crystal, symmetry, case, theory, remark, result, observed
3R-CaSi2, R-3m, -, optB86b-vdW, -, volume 22 A^3/atom, CaSi2 (P-3m1): volume 22.25 Å³/atom (diffraction)
Al8As9Si15, "P-4m2, No. 115", -, "r2SCAN, quasi-harmonic to first order", -, r²SCAN orientation-averaged coefficient of linear thermal expansion at 300 K 3.5 10⁻⁶/K; average linear thermal expansion coefficient from 300 to 1000 K calculated with r2SCAN 4.5 10⁻⁶/K; r2SCAN Grüneisen parameter γ at 300 K 0.54; r2SCAN thermal pressure coefficient at 300 K 0.87 MPa/K, -
Li10Au3Zn4GaAl2As10, C2, -, "HSE06, with r2SCAN's spin-orbit correction", -, theoretical bandgap of the photodiode absorber 0.90 eV, -
B2MgMnO6, "R-3, No. 148", temperature: 300, r2SCAN+U, -, "relative weight of four-phonon processes in the scattering of heat-conducting phonons at 300 K (r2SCAN+U Boltzmann transport) 3.7 %; phonon mean free path at 50% cumulative lattice thermal conductivity at 300 K (BTE, r2SCAN+U) 41.8 nm", -
MoZnGa2Ge, C2/m, -, r2SCAN, -, theoretical bandgap 0.0 eV, -
CuGaSeTe, "Cc, No. 9", temperature: 300, "derived from AMSET without the carriers' screening of phonons (r2SCAN's bands fitted to HSE06's, with spin-orbit coupling), and from the phonons' Boltzmann equation (r2SCAN+rVV10)", -, p-type zT_max at 600 K with κ_lat extrapolated from 300 K 0.29, -
Al6Ca6Ga6Hf6La6O48SbSc(1-10) surface, "P1, No. 1", -, r2SCAN, perhaps lowered by a distortion, surface energy γ 1.4 J m⁻², -
Be3N6Ti4, "P-6m2, No. 187", -, r2SCAN, -, theoretical bandgap 0.0 eV, -